compound & space group & case & expt. & functional & remark & theoretical band gap [eV] \\
\hline
Ba$_{2}$CoO$_{6}$W & No. 225 & - & band gap = 2.46 eV (powder, diffuse reflectance) & B3LYP & - & 3.21 \\
Mo$_{3}$O$_{8}$Zn$_{2}$ & No. 186 & structure from r2SCAN with a Hubbard U correction & band gap = 1.55 eV (single crystal, photoelectrochemical photocurrent spectrum) & r2SCAN with spin-orbit coupling & - & 1.91 \\
antigorite (H$_{62}$Mg$_{48}$O$_{147}$Si$_{34}$) & - & - & - & HSE06 & - & 6.29 \\
cubic AgBiBr$_{6}$Cs$_{2}$ & - & lattice parameters and atomic positions from r2SCAN+rVV10 & band gap = 2.3 eV (indirect) & HISS & - & 2.43 \\
CdCs$_{2}$Ge$_{3}$Se$_{8}$ & No. 19 & lattice parameters and atomic positions from r2SCAN+rVV10 & band gap = 2.49 eV (orthorhombic) & B3LYP & it relaxed far from the starting structure & 2.69 \\
defect chalcopyrite HgIn$_{2}$Se$_{4}$ & - & - & band gap = 1.58 eV (experimental column of Table 2) & r2SCANh & - & 1.56 \\
AgAsSe$_{2}$ & No. 166 & - & AgAsSe2 (rocksalt (B1), Fm-3m): band gap = 0.9 eV & PBEsol & - & 0.00 \\
2H-Se$_{2}$W & No. 194 & - & band gap = 1.2 eV (n-type) & B3LYP & it relaxed far from the starting structure & 2.19 \\
α-O$_{5}$V$_{2}$ & No. 59 & - & optical gap = 2.3 eV (orthorhombic layered (Pmmn), single crystal, 300 K, transmission EELS) & HSE06+D3 & - & 3.55 \\
chalcopyrite InLiTe$_{2}$ & No. 122 & - & band gap = 1.46 eV (chalcopyrite) & HSEsol & - & 2.31 \\
monoclinic NiO$_{4}$W & - & - & optical gap = 3.0 eV (from a Tauc plot that assumes an indirect gap, at room temperature, by optical absorption, on a platelet of compacted powder) & B3LYP & - & 4.15 \\
beta-Ga$_{2}$Se$_{3}$ & No. 9 & at the r²SCAN equilibrium geometry & band gap = 2.04 eV (β, 77 K, indirect, electroabsorption) & HLE17 & - & 1.55 \\
La$_{2}$O$_{7}$Zr$_{2}$ pyrochlore & - & - & - & LDA & - & 3.86 \\
Bi$_{2}$CdS$_{4}$ & No. 12 & lattice parameters and atomic positions from r2SCAN+rVV10 & - & HSE06 with spin-orbit coupling & - & 1.51 \\
rutile F$_{2}$Mn & No. 136 & - & band gap = 9.0 eV (rutile) & vdW-DF-cx & - & 2.34 \\
Bi2Ge3O9 & P63/m & - & - & r2SCAN0 & - & 5.84 \\
Li$_{2}$Se$_{4}$SnZn & No. 7 & at the r²SCAN equilibrium geometry & band gap = 2.0 eV (monoclinic) & an optimally tuned hybrid with spin-orbit coupling & - & 3.09 \\
chalcopyrite AgAlSe$_{2}$ & No. 122 & at the r²SCAN equilibrium geometry & band gap = 2.55 eV (chalcopyrite) & HSE06 with spin-orbit coupling & - & 2.25 \\
rhombohedral Bi$_{2}$Te$_{3}$ & - & lattice parameters and atomic positions from r2SCAN+rVV10 & band gap = 0.13 eV (rhombohedral tetradymite, earlier experiments) & QSGW with the vertex & - & 0.90 \\
SmScO3 & Pnma & on the r2SCAN structure & SmScO3 (Pnma): band gap = 5.55 eV (film, ellipsometry) & G0W0 from PBE & 4f levels left out & 6.83 \\
BiMnO3 & C2/c & - & band gap = 0.9 eV (monoclinic distorted perovskite, powder, soft X-ray emission and absorption) & r2SCANh & - & 1.30 \\
NiNb2O6 & Pbcn & - & band gap = 2.2 eV (columbite-type orthorhombic) & r2SCANh & - & 3.76 \\
orthorhombic GeN$_{2}$Zn & No. 33 & at the r²SCAN equilibrium geometry & band gap = 3.2 eV (powder, diffuse reflectance at room temperature) & LC-ωPBE & - & 8.58 \\
CsLaP4O12 & P21 & - & - & PBE0 & - & 7.91 \\
CuK$_{2}$NbS$_{4}$ & No. 70 & lattice parameters and atomic positions from r2SCAN+rVV10 & - & LAK & - & 2.30 \\
cubic F$_{2}$Sr & No. 225 & at the r²SCAN equilibrium geometry & - & G0W0 from HSE06 & - & 11.68 \\
Li2In2SiSe6 & Cc & on the r2SCAN+rVV10 structure & band gap = 2.54 eV (powder) & HSE06 & - & 2.45 \\
CdS$_{4}$Sc$_{2}$ & No. 227 & at the r²SCAN equilibrium geometry & optical gap = 2.3 eV (spinel, optical absorption) & evGW0 & - & 2.70 \\
cubic Cl$_{3}$CsPb & - & - & - & HSE06 & - & 2.85 \\
Bi2I4O13 & P212121 & - & - & PBE0 & - & 5.37 \\
K$_{2}$S & No. 225 & - & - & HSE06+D3 & - & 3.50 \\
andradite (Ca$_{3}$Fe$_{2}$O$_{12}$Si$_{3}$) & - & - & - & HSEsol & - & 3.97 \\